AgAlSeS (#24) | PET-OMAD-S (machine-learned potential) | mean atomic volume 22 Å³/atom
Mg2Zn3Se4Te (#44) | r2SCAN meta-GGA | mean atomic volume 25 Å³/atom
V2Co (#140) | r2SCAN meta-GGA | mean atomic volume 12 Å³/atom
Rh2CuSi (#225) | r2SCAN-L | mean atomic volume 13 Å³/atom
strontium peroxide (SrO2) (#15) | DFT-LDA | mean atomic volume 14 Å³/atom; vs measured: SrO2 (I4/mmm): volume = 13.76 Å³/atom (diffraction)
beta-CuCNS (#186) | r2SCAN meta-GGA | mean atomic volume 17 Å³/atom; vs measured: CuCNS (Pbca): volume = 16.53 Å³/atom (diffraction)
Ra2Fe4AsP3 (#38) | r2SCAN+rVV10 | mean atomic volume 19 Å³/atom
LuSbI6 (#5) | MACE-MPA-0+D3(BJ) (machine-learned potential) | mean atomic volume 41 Å³/atom
LiSrP (#187), +1.2% biaxial strain parallel to (11-20) | SG4 | mean atomic volume 22 Å³/atom
V4NiPd (Cmmm), -1.5% biaxial strain in the (001) plane | r2SCAN+rVV10 | mean atomic volume 13 Å³/atom
AgNiP (#129) | SCAN | mean atomic volume 14 Å³/atom
Mg4SnSb (#123) | revTPSS | mean atomic volume 26 Å³/atom
NaPt3B (#191) | mBEEF | mean atomic volume 14 Å³/atom; vs measured: volume = 14.67 Å³/atom (diffraction)
SnSiO4 (I41/a) | r2SCAN meta-GGA | mean atomic volume 10 Å³/atom
KAuH3 (#139) | PET-MAD-S 1.6 (machine-learned potential) | mean atomic volume 14 Å³/atom
WSSe (#160) | r2SCAN+rVV10 | mean atomic volume 19 Å³/atom
MnIr2 (#65) | MACE-MPA-0 (machine-learned potential) | mean atomic volume 14 Å³/atom
BaVNiSb2 (#119) | PET-OMat-S (machine-learned potential) | mean atomic volume 25 Å³/atom
VNbMoP3 (#146) | r2SCAN meta-GGA | mean atomic volume 15 Å³/atom
InP2O4Br (P4/mmm) | DFT (PBEsol) | mean atomic volume 13 Å³/atom
Hf2GaN (#194) | r2SCAN meta-GGA | mean atomic volume 15 Å³/atom
NiCuTe (#216), under 5 GPa | DFT-LDA | mean atomic volume 15 Å³/atom
Na2LaScSeS3 (#6), +2% biaxial strain parallel to (010) | optB86b-vdW | mean atomic volume 24 Å³/atom
Sc3PS2 (#71) | MS1 | mean atomic volume 18 Å³/atom
Ba3MgN2O (#123) | SevenNet-0 (machine-learned potential) | mean atomic volume 24 Å³/atom
MnCo4Ga3 (#166), -2.4% biaxial strain parallel to (0001) | DFT (PBEsol) | mean atomic volume 11 Å³/atom
Ti2AgPdGa2 (#187), under 12 GPa | HSEsol | mean atomic volume 14 Å³/atom
Ba2PSbO6 (Fm-3m) | DFT (PBEsol) | mean atomic volume 13 Å³/atom
Ag2HgPbTe4 (#121) | DFT-LDA | mean atomic volume 33 Å³/atom
GeSb2Se4 (#166), under 1 GPa | DFT-LDA | mean atomic volume 24 Å³/atom
Ti3Ru2Au (#123) | DFT (PBEsol) | mean atomic volume 15 Å³/atom
TaW2Mo (#71) | r2SCAN+D3(BJ)-ATM+SOC | mean atomic volume 16 Å³/atom